Calculated properties

r2SCAN+rVV10 run on trigonal AgTi2VSe6 (P-31m), element: Ag finished: average Ag binding energy = 0.04 eV atom⁻¹, ΔV/V0 on Ag insertion (V0 = volume of the Ag-free host) = 12.1 %, ΔE vs. competing phases (all Ag extracted) = 13 meV per atom, average Ag binding energy = 0.04 eV, energy above the convex hull with all silver removed = 13 meV per atom
r2SCAN+U run on hexagonal cesium manganese iodide (P6_3/mmc) finished: maximum magnetic moment on an individual atom = 4.62 Bohr magnetons, magnetic polarization J = 0.00 T, energy gain of the FM state over the most stable alternative spin configuration = -18 meV per magnetic atom [lab value: ordered moment = 3.7 μB (powder, for Mn, neutron diffraction)]
r²SCAN run on orthorhombic AgHgSBr (Pmc2_1) finished: ρ = 6.36 g cm⁻³, E_hull (compound itself excluded from the hull) = 7 meV per atom, E_coh = 2.28 eV atom⁻¹ [lab value: AgHgSBr (orthorhombic): density = 6.59 g/cm³ (X-ray density)]
r²SCAN run on trigonal LiTl3Sb4O12 (P3) finished: V/N = 18 Å³ per atom